Simulation summary

Formula, Symmetry, System, Method, Remark, Result, experiment
Nb2AgF12, "P-1, #2", "2D sheet, layer count 2", vdW-DF2, -, density of states within about 0.2 eV of the Fermi level 0.376 states/eV per atom, -
BaO, P63/mmc, "(10-10) surface, 3.9 Å film", vdW-DF2, -, electron affinity 2.01 eV, "BaO (Fm-3m): electron affinity = 0.6 eV (approximate, oxide cathode, photoemission and absorption thresholds)"
tetragonal BaMoO4, -, "(001)-oriented surface, t_film = 9.5 Å", DFT-r2SCAN, -, ionization energy 7.19 eV, -
Y2HfO5, "Cmcm, #63", "(001)-oriented surface, t_film = 10.8 Å", DFT-r2SCAN, -, electron affinity 1.04 eV, -
HfTi7N8, C2/m, -, DFT-r2SCAN, -, density of states within about 0.4 eV of the Fermi level 0.414 states/eV per atom, -
VMo, Pm-3m, "(110) surface, 12.9 Å film", DFT-HSE06, -, density of states within about 0.2 eV of the Fermi level 0.684 states/eV per atom, -
2H-AgAlO2, -, "point defect Re_Al, 1/8 substitution", r²SCAN+D3(BJ), "doubtful: the moment doesn't fit the electron count, so bands are partly filled on this k-mesh", computed widest gap near the Fermi level 0.735 eV; computed gap between filled and empty levels 0.000 eV, "AgAlO2 (Pna21): optical gap = 2.8 eV (give or take 0.1, at an unstated temperature, by diffuse reflectance, on a powder)"
FrTlCl3, "Fm-3m, #225", "(110)-oriented surface, t_film = 7.8 Å", HISS, -, computed band gap 3.39 eV, -
AuGaSe2, "Pna2_1, #33", "(010)-oriented surface, t_film = 12.8 Å", v2-sregTM, -, computed band gap 1.87 eV, -
YPd3Al2, "P6_3/mmc, #194", "point defect V_Pd (q = 0) (4-fold site), supercell size: 36 atoms", r²SCAN+SOC, -, density of states within about 0.4 eV of the Fermi level 0.434 states/eV per atom, -
Zr4RhCo, I422, -, DFT-HSE06, -, density of states within about 0.4 eV of the Fermi level 0.797 states/eV per atom, -
TiMoMn4, F-43m, "Cd substituting for Mn, 1 in 16", DFT-r2SCAN, -, substitution energy 2.01 eV, -
α-Si3N4, "P31c, #159", "point defect Nb_Si (site 2 of 2), 1/24 substitution", DFT-HSE06, doubtful: the cell isn't fully relaxed, computed widest gap near the Fermi level 2.591 eV; computed gap between filled and empty levels 1.673 eV; net spin moment of the cell 1 μB; largest spin moment on one atom 0.479 μB, "undoped Si3N4 (P31c): optical gap = 5.6 eV (powder, diffuse reflectance edge)"
double perovskite Ba2MoNiO6, -, "point defect Ni_Mo (q = 0), supercell size: 40 atoms", DFT-r2SCAN, not the ground state, mean outward shift of the defect site's first shell of neighbours 0.110 Å; largest shift of a host atom 0.110 Å, -
Sc3Sb2Te, "P6_3/mmc, #194", "point defect Te_i (q = 0), relative to the pure elements, supercell of 48 atoms", r²SCAN+SOC, doubtful: it includes the strain energy of another functional's geometry, defect formation energy 4.07 eV, -
PdTeI, P42/mmc, "Se substituting for Te, 1 in 8", optPBE-vdW, doubtful, density of states within about 0.4 eV of the Fermi level 0.529 states/eV per atom, -